First-principles data

formula  symmetry  case  method  remark  result  measured
KRbSn2O3  R-3m  -  PW91  -  mean electron effective mass 0.29 electron masses  -
ScCu2InO4 (scandium copper indium oxide)  P-3m1  Sc_In[0], 32-atom supercell at -1% (0001) epitaxial strain  vdW-DF-cx  -  calculated widest gap near the Fermi level 0.995 eV; calculated gap between filled and empty levels 0.995 eV  -
chalcopyrite-type CuPN2 (110)  -  7.7 Å thin film  PET-OMAD-S (machine-learned potential)  -  surface energy 1.58 J/m²  -
Li  -  (110) film, roughly 10 Å in thickness, outermost Li sites occupied by Pb  PBEsol  -  mean distance to the nearest neighbour 2.975 Å; height between the outermost atoms 7.430 Å; distance from a replaced site to the nearest atom of the rest of the film 3.014 Å  -
ordered Si0.25Ge0.75 (11-20)  P3m1  hydrogen-terminated film, 8.0 Å thick  PBEsol  -  ionization potential 4.65 eV  -
Co-Ni-Al compound CoNiAl2  P4/mmm  (110) face, 8.2 Å thin film  EAM (force field)  -  surface energy 2.43 J/m²  -
Fe2Co21B6 (iron cobalt boride)  Fm-3m  B_i[0], 29-atom supercell, referenced to the pure elements  r²SCAN  doubtful: it includes the strain energy of another functional's geometry  formation energy 0.07 eV  -
hexagonal WO3 (11-20)  P6/mmm  5.0 Å thin film  AM05  doubtful: it includes the strain energy of another functional's geometry  surface energy 1.95 J/m²  -
Nb-W compound NbW2  P-3m1  (10-10) face, 11.7 Å thin film  PBEsol  -  work function 4.28 eV  -
OsPtO4 (osmium platinum oxide)  Cmmm  -  PBE  -  lowest optical phonon at the zone centre (negative if imaginary) 23.81 cm⁻¹  -
Hf-Ru compound HfRu  R-3m  -  LDA  -  volume 16.1 Å³ per atom  HfRu (Pm-3m): volume = 16.90 Å³/atom (diffraction)
Al8C4SO3  R3m  -  PBEsol  -  highest zone-centre vibration of the computed cell 795.1 cm⁻¹; energy of mixing from Al2CO and Al2CS in the R3m structure 54.41 meV/atom  -
CeCo2Si2 (cerium cobalt silicide)  I4/mmm  (100) face, 3.9 Å thin film  r2SCAN+rVV10  -  electron affinity 3.94 eV  -
MoReS2Te2  Imm2  As substituting for S (next to 2 Mo and 1 Re), 25% As  PBE  -  lattice constant a 7.054 Å; lattice constant b 7.389 Å; lattice constant c 10.35 Å; mean distance from the doped site to its 3 nearest neighbours 2.504 Å; change in volume per atom 0.396 %  -
TaInSe2 (tantalum indium selenide)  P-6m2  (11-20) face, 5.1 Å thin film  PBE  -  density of states within about 0.2 eV of the Fermi level 0.508 states/eV per atom  -
LiInTe2 (lithium indium telluride)  P3m1  (11-20) face, 4.6 Å thin film  PBE  -  surface energy 0.17 J/m²  -
rock-salt YN  Fm-3m  (001) surface, 17.2 Å film  PW91  doubtful: it includes the strain energy of another functional's geometry  surface energy 0.99 J/m²  -
PbSrPI  R3m  sheet, 1-layer slab  HSE03  -  calculated smallest direct gap 1.556 eV  -
Si3GeSn2 (100)  I-4m2  hydrogen-terminated film, 4.1 Å thick  PW91  -  electron affinity 3.37 eV  -
CoNiSi2 (cobalt nickel silicide)  P2_1  (001) face, 13.3 Å thin film  PBE  -  density of states within about 0.2 eV of the Fermi level 0.475 states/eV per atom  -
GaIn2PAs2  P3m1  Va_P[0], 24-atom supercell, referenced to the pure elements  LDA  doubtful: it includes the strain energy of another functional's geometry  formation energy 2.69 eV  -
orthorhombic WP2 (010)  -  22.4 Å thin film  PBE  -  work function 4.91 eV  -
Ir2B3 (iridium boride)  C2/m  (100) face, 15.7 Å thin film  PET-MAD-S 1.6 (machine-learned potential)  -  surface energy 1.36 J/m²  -
cubic ZnS (110)  -  3.9 Å thin film  LDA  -  calculated smallest direct gap 2.675 eV  bulk ZnS (zinc blende, F-43m): band gap = 3.68 eV (direct, bulk)